{"formula": "Li5H4F", "sg": "#12", "xc": "PET-MAD-S 1.6 (machine-learned potential)", "formation energy per atom [eV per atom]": -0.99}
{"formula": "KHClI", "sg": "#6", "case": "at 8 GPa", "xc": "DFT (r2SCAN)", "density ρ [g/cc]": 3.735, "mean nearest-neighbour distance [Å]": 1.974, "shortest K–X distance (X in the first shell) [Å]": 3.001, "maximum distance from K to its first-shell neighbors [Å]": 3.353, "ΔV/V0 [%]": -39.33}
{"formula": "Rb2AsPSe6", "sg": "#44", "xc": "hybrid DFT (HSE06)", "CBM effective mass [m₀]": 0.49}
{"formula": "CrSbF6", "sg": "#148", "xc": "DFT-PBEsol", "formation energy per atom [eV per atom]": -2.42}
{"formula": "VZr2Se2S4", "sg": "#12", "xc": "DFT (LDA)", "remark": "doubtful: it includes the strain energy of another functional's geometry", "ΔH_mix relative to VZr2S6 (P-31m) and VZr2Se6 (P-31m) [meV/atom]": 1.780}
{"formula": "MgHfO3", "sg": "R-3", "xc": "hybrid DFT (HSE06)", "computed band gap [eV]": 6.29}
{"formula": "Ta2Zr3", "sg": "#69", "case": "on the lattice of Ta2Nb3", "xc": "hybrid DFT (HSE06)", "lowest Γ-point phonon frequency excluding acoustic modes (imaginary reported as negative) [cm⁻¹]": -38.25}
{"formula": "Hf3AgCu2", "sg": "P4/mmm", "xc": "WC", "electronic density of states near the Fermi level (within about 0.2 eV) [states/eV per atom]": 1.289}
{"formula": "Sc3In2GaN6", "sg": "P-3m1", "xc": "DFT (r2SCAN)", "lowest Γ-point phonon frequency excluding acoustic modes (imaginary reported as negative) [cm⁻¹]": 72.24, "mean phonon thermal conductivity κph at a temperature of 300 K [W/m-K]": 6.490, "in-plane (⊥ c) lattice thermal conductivity at 300 K [W/m-K]": 7.513, "κph ∥ c at 300 K [W/m-K]": 4.443, "lattice thermal conductivity (κxx + κyy + κzz)/3 at 300 K with one isotope per element [W/m-K]": 6.502}
{"formula": "SrPbHf2S5O", "sg": "Imm2", "xc": "DFT-PBEsol", "remark": "doubtful", "average electronic part of the relative permittivity": 9.416, "polarization-averaged long-wavelength refractive index": 3.069}
{"formula": "In3Al2N2P3", "sg": "#160", "xc": "PET-OMAD-S (machine-learned potential)", "incompressibility [GPa]": 89}
{"formula": "CaInLaGa", "sg": "#216", "xc": "PET-OMat-S (machine-learned potential)", "incompressibility [GPa]": 40}
{"formula": "ScTiRe4", "sg": "#216", "xc": "r2SCAN+rVV10", "electronic density of states near the Fermi level (within about 0.4 eV) [states/eV per atom]": 0.849}
{"formula": "HfNb3Zn4", "sg": "#139", "xc": "sX-LDA", "electronic density of states near the Fermi level (within about 0.2 eV) [states/eV per atom]": 0.458}
{"formula": "TaRuCoMg", "sg": "#216", "xc": "DFT-PBEsol", "lowest Γ-point phonon frequency excluding acoustic modes (imaginary reported as negative) [cm⁻¹]": 175.1}
{"formula": "FrYO2", "sg": "#194", "xc": "PET-MAD-S 1.6 (machine-learned potential)", "remark": "without LO-TO splitting", "highest phonon wavenumber at q = 0 (without LO–TO splitting) [cm⁻¹]": 490}
{"formula": "CrCu2Pd", "sg": "#123", "case": "on the lattice of CrPt2Pd", "xc": "hybrid DFT (HSE06)", "lowest Γ-point phonon frequency excluding acoustic modes (imaginary reported as negative) [cm⁻¹]": 117.6}
{"formula": "NiB4", "sg": "#166", "case": "+2% biaxial strain in the (0001) plane, other dimensions held", "xc": "DFT (r2SCAN)", "electronic density of states near the Fermi level (within about 0.2 eV) [states/eV per atom]": 0.168, "E_strained − E_unstrained [meV/atom]": 9.324, "⟨σ∥⟩ (tension positive) [GPa]": 9.830}
{"formula": "V3S2", "sg": "#139", "case": "at 3 GPa", "xc": "r2SCAN+D3(BJ)", "electronic density of states near the Fermi level (within about 0.2 eV) [states/eV per atom]": 0.641}
{"formula": "Cs2TiSe3", "sg": "#63", "xc": "DFT-PBEsol", "remark": "without LO-TO splitting", "highest phonon wavenumber at q = 0 (without LO–TO splitting) [cm⁻¹]": 352}
{"formula": "CsKPb2O3", "sg": "#5", "xc": "DFT-PBEsol", "remark": "without LO-TO splitting", "highest phonon wavenumber at q = 0 (without LO–TO splitting) [cm⁻¹]": 572}
{"formula": "CdI2-type SiS2", "sg": "P-3m1", "xc": "vdW-DF3-opt2", "remark": "without LO-TO splitting", "highest phonon wavenumber at q = 0 (without LO–TO splitting) [cm⁻¹]": 560, "measured": "SiS2 (bulk chain structure of edge-sharing tetrahedra, Ibam): highest zone-centre phonon 630 cm⁻¹ (Raman)"}
{"formula": "Ta2TiSi3C6", "sg": "#156", "xc": "DFT-PBEsol", "lowest Γ-point phonon frequency excluding acoustic modes (imaginary reported as negative) [cm⁻¹]": 45.95}
{"formula": "Mn2CoZn", "sg": "#99", "case": "at 5 GPa", "xc": "DFT (r2SCAN)", "mean atomic volume [Å³ per atom]": 12.6}